Simulation summary

Formula; Space group; System; Functional; Volume per atom [Å³ per atom]; expt.
LaPPt3; P4mm; -; OFR2; 18.1; -
Ca2O3V; Immm; uniaxial strain ∥ [010]: -1.6%; PET-OMat-S (machine-learned potential); 12.7; -
CMoN2Nb2; Amm2; -; DFT (LDA); 10.4; -
GaNbO4; C2/m; biaxially strained by +0.75% in the (001) plane; PET-MAD-S 1.6 (machine-learned potential); 12.6; unstrained GaNbO4 (C2): volume 12.59 Å³/atom (diffraction)
Hf2RuW; P4/mmm; -; rSCAN; 17.4; -
AsIn2LiS2; I-4m2; -; PET-OMat-S (machine-learned potential); 25.4; -
AgO4VZn; I-4; biaxially strained by +1.6% in the (100) plane; r²SCAN+rVV10; 15.1; -
CdHg4Se3Te2; Imm2; biaxially strained by +0.8% in the (001) plane; PET-OMat-S (machine-learned potential); 33.2; -
wurtzite CdSe; P63mc; at 4 GPa; PET-OMat-S (machine-learned potential); 27.7; CdSe (P63mc) at ambient pressure: volume 28.05 Å³/atom (diffraction)
Cd3CoO4; Pmmm; -; PET-OMat-S (machine-learned potential); 12.8; -
R-Nb2O5; -; uniaxial strain ∥ [001]: -2%; HISS; 13.5; unstrained Nb2O5 (C2/m): volume 14.64 Å³/atom (diffraction)
AgCuP2Sr2; P-6m2; -; PET-OMat-S (machine-learned potential); 22.5; -